NpN (Fm-3m): theory against experiment

Band gap: calculated: PBEsol+SOC 0.00 eV; r²SCAN-L 0.00 eV; DFT-r2SCAN 0.00 eV; DFT (LDA) 0.00 eV; MS-PBEl 0.00 eV; DFT-HSE06 0.00 eV; r²SCAN+SOC 0.00 eV; OFR2 0.00 eV; HISS 0.00 eV; DFT-PBEsol 0.00 eV; WC 0.00 eV | experiment: 0 eV (NaCl type, metallic, no gap)
Net moment: calculated: r²SCAN+SOC 1.463 μB/atom; DFT-r2SCAN 1.814 μB/atom; DFT-PBEsol 1.401 μB/atom; MS-PBEl 1.42 μB/atom; PBEsol+SOC 1.107 μB/atom; DFT (LDA) 1.279 μB/atom; WC 1.397 μB/atom; r²SCAN-L 1.445 μB/atom; OFR2 1.393 μB/atom; DFT-HSE06 1.777 μB/atom | experiment: 0.7 μB (saturation moment per atom, NaCl type)
Lattice constant a: calculated: DFT-PBEsol 4.796 Å | experiment: 4.898 Å; 4.89 Å (NaCl type); 4.897 Å (300 K)